Simulation summary

r2SCAN+D3(BJ) gives CuSiSO₂ (No. 26) (at 4 GPa) (remark: doubtful: two programs disagree under rVV10) a lattice constant b of 5.814 Å.
DFT (r2SCAN) predicts that VKOBr₃Cl (No. 1) (-0.75% biaxial strain in the (001) plane) has a lattice constant b of 6.684 Å, a lattice constant c of 7.302 Å, a density of 3.394 g/cm³, a mean distance to the nearest neighbour of 2.279 Å, a shortest distance from Br to its first shell of neighbours of 2.426 Å and a longest distance from Br to its first shell of neighbours of 2.461 Å.
r2SCAN+D3(BJ) predicts that SO₃ (No. 14) has a lattice constant b of 4.046 Å, a density of 2.561 g/cm³, a mean distance to the nearest neighbour of 1.463 Å and a β of the conventional cell of 109.8 °. In experiments on it, a = 6.2, b = 4.06, c = 9.31 Å (X-ray diffraction, on the paper's own axes) and the density is 2.42 g/cm³ (asbestos-like form).
DFT (r2SCAN) gives InHgNO (No. 26) (remark: doubtful) a lattice constant b of 6.093 Å.
DFT (PBEsol) gives V₂CaO₆ (No. 12) a lattice constant b of 3.614 Å, a lattice constant c of 7.166 Å, a density of 2.944 g/cm³, a mean distance to the nearest neighbour of 1.772 Å and a β of the conventional cell of 101.3 °. When V2CaO6 (C2/m) is measured, a = 10.063, b = 3.674, c = 7.04 Å (powder, synchrotron X-ray diffraction, on the paper's own axes).
r2SCAN+rVV10 gives WOF3 (Cmcm) a lattice constant b of 5.514 Å, a lattice constant c of 5.498 Å, a density of 6.923 g/cm³, a mean distance to the nearest neighbour of 1.892 Å, a shortest distance from W to its first shell of neighbours of 1.842 Å and a longest distance from W to its first shell of neighbours of 2.057 Å.
DFT (r2SCAN) predicts that AuCaF₅ (No. 2) (-1% biaxial strain in the (001) plane) (remark: doubtful: two programs disagree under PBEsol) has a lattice constant b of 5.033 Å.
r2SCAN+D3(BJ) predicts that VNO₂F₆ (No. 65) (at 3 GPa) (remark: doubtful) has a lattice constant b of 6.308 Å, a shortest distance from N to its first shell of neighbours of 1.113 Å, a longest distance from N to its first shell of neighbours of 1.113 Å and a change in volume of -9.984 %.
r2SCAN+D3(BJ) predicts that ordered CuSn₀.₅Ge₀.₅O₃ (No. 25) (remark: not the ground state; doubtful: two programs disagree under rVV10) has a lattice constant b of 7.844 Å.
DFT (PBEsol) gives Fe₂TlNaO₄ (No. 5) (remark: doubtful) a lattice constant b of 8.993 Å.
DFT (r2SCAN) predicts that SbVO₄ (No. 5) has a lattice constant b of 5.732 Å, a lattice constant c of 5.299 Å, a density of 3.942 g/cm³, a mean distance to the nearest neighbour of 1.753 Å and a mean distance from Sb to its 4 nearest neighbours of 2.087 Å. Experimentally, SbVO4 (P42/mnm) has a density of 5980 kg/m³.
DFT (PBEsol) predicts that CsRbP2F8 (C2) (remark: doubtful) has a lattice constant b of 4.937 Å and a lattice constant c of 8.569 Å.
DFT (PBEsol) predicts that SnAg₃F₇ (No. 8) (at 2 GPa) has a lattice constant b of 7.278 Å, a lattice constant c of 6.102 Å, a density of 6.420 g/cm³, a mean distance to the nearest neighbour of 2.122 Å, a longest distance from Ag to its first shell of neighbours of 2.687 Å and a change in volume of -4.730 %.
r2SCAN+D3(BJ) predicts that SiTe2 (C2/c) (remark: doubtful) has a lattice constant b of 9.640 Å.
DFT (r2SCAN) gives NiCsH (No. 63) (remark: doubtful) a lattice constant b of 9.687 Å.
DFT (PBEsol) predicts that ZnAuNb (No. 63) (remark: doubtful) has a lattice constant b of 8.741 Å.
HSE06+D3 predicts that H₂HgF₄ (No. 12) (remark: doubtful: two programs disagree under rVV10) has a lattice constant b of 4.478 Å, a shortest distance from Hg to its first shell of neighbours of 2.119 Å and a longest distance from Hg to its first shell of neighbours of 2.119 Å.
DFT (PBEsol) predicts that Fe₂As₂O₇ (No. 12) (remark: doubtful) has a lattice constant b of 8.455 Å, a lattice constant c of 5.034 Å and a mean distance to the nearest neighbour of 1.796 Å.
DFT (PBEsol) gives RbAsCl₂F₂ (No. 5) a lattice constant b of 5.267 Å, a lattice constant c of 8.298 Å, a density of 2.585 g/cm³, a mean distance to the nearest neighbour of 2.241 Å and a mean distance from Cl to its nearest neighbour of 2.467 Å.